Compound & Symmetry & Case & experiment & Theory & Result \\
\hline
NaTeO2F & Pnma, No. 62 & temperature: 300 & - & Boltzmann equation in PET-MAD, on a structure that the potential relaxed and DFT didn't & average lattice thermal conductivity at 300 K from the Boltzmann transport equation with a machine-learned potential 1.11 W/mK; BTE-calculated κ_latt in the direction of easiest heat flow at 300 K (ML interatomic potential) 1.16 W/mK; LTC in the most thermally resistive direction at 300 K from the phonon Boltzmann equation with MLIP force constants 1.07 W/mK; κ_L,max/κ_L,min at 300 K (MLIP, BTE) 1.08; MLIP-BTE average κ_lat at 300 K with no isotope scattering 1.11 W/mK; MLIP-BTE average phonon linewidth normalized by frequency at 300 K 7.0 % \\
CoNiBe2 & P4/mmm, No. 123 & - & - & r2SCAN meta-GGA & average volume per atom 8.6 Å³ per atom \\
antifluorite K2O & Fm-3m & gap: G0W0, wavelength: 589, thickness: 500 & - & r2SCAN with independent particles and G0W0's gap & variation of the optical absorption onset with polarisation 0.00 eV; absorption coefficient at 589 nm 0.00 per μm; ε_∞ (IPA) 2.77; Abbe no. 21.3 \\
Pd5AlI2 & I4/mmm & - & - & rev-vdW-DF2 & E_f -0.41 eV atom⁻¹ \\
LaGaO3 (lanthanum gallate) & I4/mcm, No. 140 & - & LaGaO3 (Pnma): volume 11.78 Å³/atom (diffraction) & r2SCAN meta-GGA & average volume per atom 11.8 Å³ per atom \\
VPtAl & F-43m & - & - & DFT (PBE) & volumetric mass density 8.88 g/cm³; decomposition energy (negative if stable) 194 meV/atom; atomisation energy per atom 5.33 eV atom⁻¹; density of states at the Fermi energy 0.02 per eV per atom \\
CaCN2 (calcium cyanamide) & R-3m, No. 166 & - & - & G0W0 with spin-orbit coupling & computed electronic band gap 5.96 eV \\
PON (phosphorus oxynitride) & C2, No. 5 & - & PON (alloy, I-42d): formation enthalpy -371.7 kJ/mol (298 K, high-temperature solution calorimetry in sodium molybdate melt) & r2SCAN meta-GGA & E_f -1.28 eV atom⁻¹ \\
AgPbSeBr & P3m1, No. 156 & - & - & r2SCAN meta-GGA & average volume per atom 30.1 Å³ per atom \\
Sr2GaTaO6 (strontium gallium tantalate) & Fm-3m, No. 225 & - & - & r2SCAN meta-GGA & m*_DOS,e 3.65 m₀; electron effective mass in the lightest direction 1.45 m₀; effective electron mass m_n* in the direction of largest mass 1.45 m₀; energy of the next band above the CBM at the same k-point, relative to the CBM 0.00 eV; m*_DOS,h 5.40 m₀; effective hole mass m_h* along the direction of smallest mass 1.88 m₀ \\
KScO2 & R-3m, No. 166 & - & - & r2SCAN, of the electrons alone, at long wavelengths & RI 1.898; birefringence 0.168 \\
LiAuIn4 & I422, No. 97 & - & - & r2SCAN, for the best-conducting or the mean polarisation & energy ħω_pl of the lowest plasma resonance (highest-conductivity or mean polarisation) 11.12 eV \\
NaBF4 & I41/a & - & NaBF4 (Cmcm): formation enthalpy -1845 kJ/mol (298 K, Kubaschewski's thermochemical tables) & HSE06 hybrid DFT & E_f -3.08 eV atom⁻¹ \\
Pb4OSe3 & P4/nmm & - & - & r2SCAN+rVV10 & E_f -0.77 eV atom⁻¹ \\
Na5Li4NS3 & P-43m, No. 215 & gap: G0W0 & - & the Bethe-Salpeter equation (on r2SCAN's bands, from G0W0's gap) & computed energy of the lowest optically active exciton (with E_g from G0W0) 3.15 eV \\
InNb2CS2 & P-3m1 & - & - & r2SCAN, from the Fermi surface & direction-averaged plasma frequency 4.92 eV \\